| Crystal | Symmetry | System | Theory | Result | expt. |
|---|---|---|---|---|---|
| NbO2 | I4_1/amd, #141 | uniaxially strained by +3% along [001] | DFT-LDA | V/N 11.7 Å3/atom | unstrained NbO2 (I41/a): volume = 11.69 Å³/atom (diffraction) |
| Nb2CN | C2/m, #12 | uniaxially strained by +1.5% along [100] | PET-MAD-S 1.6 (machine-learned potential) | energy relative to the unstrained structure 2.945 meV per atom; σ_uniaxial (tensile > 0) 5.511 GPa | - |